DFT results

At the DFT (PBEsol) level, carbon [No. 148] shows a polycrystalline shear modulus in the Voigt-Reuss-Hill approximation of 499.0 GPa, a Hill-averaged Young's modulus of 1047 GPa, a structural energy difference relative to the P63/mmc form of 787.6 meV/atom, a Voigt-Reuss-Hill Poisson ratio ν_VRH of 0.049 and a theoretical Vickers hardness (H_v, empirical model) of 75.36 GPa. Experimentally, C (diamond, Fd-3m) has a shear modulus of 533.4 GPa (isotropic average), a Young's modulus of 1000 GPa, a Poisson's ratio of 0.07 (indenter) and a Knoop hardness of 7000 kgf/mm² (natural).
At the GW (G0W0 from PBEsol) level, cubic barium zirconium oxide [No. 221] (biaxial ε_∥ = +1.5%, (001) plane) shows a calculated E_g^dir of 4.885 eV. Experiment gives unstrained BaZrO3 (cubic perovskite, Pm-3m) a smallest direct gap of 4.89 eV (UV-visible transmittance).